Calculations on zirconium molybdenum iridium silicide (ZrMoIr₂Si₂) (space group No. 31) with DFT (PBEsol) yield an enthalpy of formation of -0.87 eV/atom.
Calculations on the (001) surface of carobbiite (potassium fluoride) (8.1 Å film) with DFT (PBEsol) yield an electron affinity χ of 0.74 eV.
Calculations on a (100)-oriented ZrTiGe₂Si₂ surface (space group No. 5) (6.6 Å film) with DFT (r2SCAN) yield a WF of 4.12 eV.
With DFT (r2SCAN), we obtain for substitutional lead on the gallium site (PbGa) (next to 2 P and 2 Sb) in Ga₂AlP₂Sb (space group No. 44) (under -2.25% of biaxial strain in the (001) plane ({001} on the underlying tetragonal axes), 1 in 10) (remark: doubtful) a total spin moment per cell of 0.907 Bohr magnetons.
With DFT (PBEsol), we obtain for a (001)-oriented orthorhombic nickel germanide surface (space group No. 62) (8.6 Å film) a mean nearest-neighbour distance of 2.334 Å, a vertical distance between the film's topmost and bottommost nuclei of 7.495 Å and a shortest interatomic contact of 2.323 Å.
With optB88-vdW, we obtain for neutral antisite tantalum on the molybdenum sublattice (TaMo) in tantalum molybdenum sulfide (TaMoS₄) (space group No. 187) (24-atom cell) a N(E) within ~0.4 eV of E_F of 0.450 states/eV per atom.
Calculations on the (001) surface of CaAg (space group Cmcm) (9.4 Å film) with WC (remark: doubtful: it includes the strain energy of another functional's geometry) yield a specific surface energy of 0.79 J m-2.
With HSE06@PBE, we obtain for the (11-20) surface of GeSi2 (space group P-3m1) (7.8 Å film, hydrogen-capped) a calculated E_g^dir of 1.826 eV.
Calculations on Zn₂SeTe (space group No. 160) with DFT (LDA) yield an enthalpy of formation of -0.53 eV/atom.
Calculations on a (100) slab of tantalum zirconium nitride (TaZrN) (about 8 Å thick) with AM05 yield a WF of 3.31 eV.
With HSE06+D3(BJ)-ATM, we obtain for a (0001) film of WSi2 (about 9 Å thick, with Sn for the outermost Si) a calculated VBM–CBM gap of 0.00 eV.
With HSE06@PBE, we obtain for the (11-20) surface of Na2PdC2 (space group P-3m1) (8.9 Å film) a VBM depth below vacuum of 4.63 eV.
With MS2, we obtain for substitutional zinc on the aluminum site (ZnAl) in α-rubidium tetrafluoroaluminate (space group No. 127) (1 in 4) a total spin moment per cell of 1 Bohr magnetons and a max. atomic spin moment m_s of 0.247 Bohr magnetons.
Calculations on barium tin arsenide (Ba₂SnAs₂) (space group No. 36) with PET-MAD-S 1.6 (machine-learned potential) yield an enthalpy of formation of -1.09 eV/atom.
With DFT (PBE), we obtain for tin dioxide (space group No. 152) a V/N of 18.0 Å³ per atom. When SnO2 (P42/mnm) is measured, the volume is 11.91 Å³/atom (diffraction).
With SevenNet-l3i5 (machine-learned potential), we obtain for a neutral nitrogen-site vacancy (VN) (next to 4 Sc and 2 Y) in yttrium scandium nitride (YSc₂N₃) (space group No. 123) (48-atom cell, from the pure elements) an energy of formation of 3.04 eV.
With HSE06@PBE, we obtain for the (112̄0) surface of lutetium yttrium oxide (LuYO₃) (space group No. 156) (7.2 Å film) a VBM depth below vacuum of 5.82 eV.
Calculations on the (10-10) surface of ZrVN2 (space group R-3m) (4.5 Å film) with DFT (r2SCAN) yield a specific surface energy of 2.35 J m-2.
With HSE06@PBE, we obtain for a two-dimensional crystal of rhombohedral molybdenum disulfide (3 layers) (remark: doubtful) an electron affinity χ of 3.82 eV. In experiments on MoS2 (P63/mmc), the electron affinity is 4 eV.
Calculations on the (101) surface of PdPb₂ intermetallic (space group No. 140) (4.5 Å film) with DFT (r2SCAN) yield a WF of 4.11 eV.
With PBE+D3(BJ), we obtain for a sheet of beta-PbO (space group Pbcm) (3 layers) an energy of cleavage of 0.42 J m-2.
With DFT (PBE), we obtain for pyrite-type PdS2 (space group Pa-3) a lattice parameter a of 5.955 Å.
Calculations on the (101̄0) surface of PdNi₂ intermetallic (space group No. 164) (11.4 Å film) with DFT (PBE) yield a WF of 4.86 eV.
With DFT (PBE), we obtain for PtCu3 (space group Pm-3m) a N(E) within ~0.4 eV of E_F of 0.412 states/eV per atom.